Simulation summary

Ga3InN4 (No. 6) by SCAN -> electron effective mass m* 0.13 mₑ
Ti3HfSi3Ge (No. 6), (010) biaxial strain, ε∥ = +3.6%, ε⊥ = 0 by DFT-PBE -> density of states N(E) averaged over approximately EF ± 0.2 eV 0.368 states/eV per atom, total energy per atom referenced to zero strain 37.56 meV atom⁻¹, mean in-plane normal stress in the tension-positive convention 9.790 GPa
LiO4I (No. 88) by DFT-PBE (remark: doubtful) -> hole effective mass (harmonic mean over directions) 7.253 mₑ
PtCoFe2B2 (No. 42) by DFT (LDA) -> ΔEf -0.23 eV atom⁻¹
AlNiMnTa (No. 216) by DFT (LDA) -> theoretical band gap 0.00 eV
beta-Y2Si2O7, +1.6% [001] uniaxial strain, lateral dimensions fixed by DFT-PBE -> total energy per atom referenced to zero strain 1.738 meV atom⁻¹, σ (uniaxial, tension positive) 2.963 GPa
Ni4CoSi10 (No. 71), (010) biaxial strain, ε∥ = +2%, ε⊥ = 0 by DFT-PBEsol -> ⟨dNN⟩ 2.335 Å, shortest Si–neighbor distance in the first coordination shell 2.321 Å, maximum distance from Si to its first-shell neighbors 2.715 Å
SiSn (No. 186) by GFN1-xTB (tight binding) -> mean atomic volume 27.5 Å3/atom
CuCoRu2 (No. 25) by DFT (LDA) (remark: doubtful: it includes the strain energy of another functional's geometry) -> ΔEf 0.25 eV atom⁻¹
Ni2AsBr (No. 187), external pressure of 10 GPa by DFT (LDA) -> density of states N(E) averaged over approximately EF ± 0.2 eV 0.536 states/eV per atom, mean Fermi velocity ⟨vF⟩ 4.168 10⁵ m/s
NbTaLi2O6 (No. 146) by DFT-HSE06 -> theoretical band gap 4.92 eV
Ge3SnO8 (No. 12) by CHGNet 0.3.0 (machine-learned potential) -> mean atomic volume 10.4 Å3/atom
GaInHgTe4 (No. 82), (001) in-plane biaxial strain of +2.25% by DFT-PBE -> out-of-plane strain normal to (001) -2.452 %
LiMgN (No. 216) by DFT-PBE -> mean atomic volume 10.5 Å3/atom
GeBiSbS4 (No. 8) by rev-vdW-DF2 -> ΔEf -0.37 eV atom⁻¹
ZrSeS, sheet by DFT-r2SCAN -> electron affinity χ 5.18 eV
CsSnF3 (Pm-3m) by DFT (LDA) -> lowest zone-centre optic mode frequency (negative when imaginary) -182.2 cm^-1
Nb5TaN6 (No. 187) by PET-OMAD-S (machine-learned potential) -> mean atomic volume 10.7 Å3/atom
Cu3Ag2Se4 (No. 215), (001) in-plane biaxial strain of +1.6% by DFT-PBEsol -> density ρ 6.297 g/cm^3, ⟨dNN⟩ 2.490 Å, shortest Se–neighbor distance in the first coordination shell 2.484 Å, maximum distance from Se to its first-shell neighbors 2.500 Å, out-of-plane strain normal to (001) -2.462 %
Sn2GeSiO8 (No. 6), (001) in-plane biaxial strain of -0.75% by DFT-PBEsol -> lattice parameter a 4.469 Å, length of lattice vector b 2.993 Å, cell parameter along the c axis 9.249 Å, density ρ 6.257 g/cm^3, ⟨dNN⟩ 1.899 Å, shortest O–neighbor distance in the first coordination shell 1.761 Å
Al2Hf5C3 (No. 166), (0001) in-plane biaxial strain of -2.4% by DFT-PBE (remark: doubtful) -> density of states N(E) averaged over approximately EF ± 0.2 eV 0.266 states/eV per atom
B2 FeCo (No. 221), external pressure of 7.5 GPa by MACE-MPA-0 (machine-learned potential) -> mean atomic volume 11.3 Å3/atom; vs experiment: FeCo (Pm-3m) at ambient pressure: volume = 11.66 Å³/atom (diffraction)
AlTaHfC (No. 164) by DFT-PBE -> mean atomic volume 15.5 Å3/atom
GaAlP2 (No. 115) by DFT-PBEsol (remark: without LO-TO splitting) -> top zone-centre optical mode 434 cm^-1